DFT results

Crystal & Space group & Case & Functional & V/N [Å^3/atom] & lab value \\
\hline
lanthanum osmium rhodium silicide La2OsRhSi4 & Amm2 & - & OFR2 & 18.8 & - \\
Sc4CdCu2Zn intermetallic & R-3m & -1.5% (0001) biaxial strain & r2SCAN+D3(BJ)-ATM & 17.9 & - \\
HfCoGa2 intermetallic & Cmcm & - & vdW-DF2 & 16.3 & HfCoGa2 (I4mm): volume 15.17 Å³/atom (diffraction) \\
Ga2B2As3Sb & P3m1 & -1% (10-10) biaxial strain & HSE06 & 19.0 & - \\
C2N2S3 & Pnma & at 8 GPa & HSE06+D3 & 14.5 & C2N2S3 (Pnma) at ambient pressure: volume 20.20 Å³/atom (diffraction) \\
CoNi3Si4 & R3 & +1% biaxial strain in the (11-20) plane & PBEsol & 11.0 & - \\
hafnium tantalum zirconium sulfide Hf2TaZrS8 & P3m1 & - & LDA & 20.1 & - \\
Ti6PdSn intermetallic & P3 & - & PET-OMat-S (machine-learned potential) & 17.1 & - \\
Mg4Ge3Se5Te2 & R3m & -3% biaxial strain in the (0001) plane & MACE-MPA-0 (machine-learned potential) & 22.6 & - \\
orthorhombic Ti3Sn & - & - & r2SCAN & 17.8 & - \\
Mn5V3 intermetallic & Cmmm & - & PBEsol & 11.3 & - \\
Na2ScPSe2S2 & P2/m & - & r2SCAN & 20.9 & - \\